{"formula": "monoclinic InSc5N6", "sg": "P2/m", "case": "+2% uniaxial deformation along [010], cell otherwise fixed", "xc": "DFT-PBE", "remark": "without LO-TO splitting", "highest zone-center phonon [cm⁻¹]": 608}
{"formula": "rhombohedral Sn2Cu3Ni3", "sg": "R-3m", "xc": "MACE-MPA-0 (machine-learned potential)", "volume [Å³ per atom]": 13.6}
{"formula": "tetragonal sodium bismuth titanate", "sg": "P4/mmm", "xc": "WC", "remark": "doubtful", "hole mass (harmonic mean over directions) [m_e]": 1.555}
{"formula": "delafossite CuScO2", "sg": "R-3m", "case": "under 4.5 GPa", "xc": "DFT-r2SCAN", "volume [Å³ per atom]": 12.4, "expt.": "CuScO2 (R-3m) at ambient pressure: volume 12.75 Å³/atom (diffraction)"}
{"formula": "cubic gallium nitride", "xc": "DFT-PBEsol", "mean electronic relative permittivity": 5.951, "long-wavelength refractive index (mean over directions)": 2.439, "birefringence (extraordinary less ordinary index)": 0.000, "expt.": "electronic permittivity 5.35 (zinc blende, single crystal, 300 K), refractive index 2.5 (zincblende, at 413 nm)"}
{"formula": "trigonal Ga2YLaO6", "sg": "P-3m1", "xc": "DFT-r2SCAN", "remark": "doubtful", "hole mass (harmonic mean over directions) [m_e]": 2.057}
{"formula": "trigonal AgRb2I3", "sg": "P-3m1", "xc": "HSE06@PBE", "computed band gap [eV]": 3.46}
{"formula": "tetragonal Pt3Fe2Mn", "sg": "P4/mmm", "xc": "PET-OMat-S (machine-learned potential)", "volume [Å³ per atom]": 14.3}
{"formula": "rhombohedral BiScSe2Te", "sg": "R3m", "xc": "r2SCAN+rVV10", "remark": "without LO-TO splitting", "highest zone-center phonon [cm⁻¹]": 253}
{"formula": "rhombohedral Ca2PI", "sg": "R-3m", "case": "uniaxially strained by +1.2% along [11-20]", "xc": "PBE+D3(BJ)", "remark": "doubtful", "electron effective mass [electron masses]": 0.43}
{"formula": "trigonal Ge3BrI5", "sg": "P3m1", "xc": "r2SCAN+rVV10", "formation energy [eV per atom]": -0.61}
{"formula": "rhombohedral ordered PbS0.2Se0.4Te0.4", "sg": "R3m", "case": "-1.2% (0001) biaxial strain", "xc": "GFN1-xTB (tight binding)", "volume [Å³ per atom]": 26.9}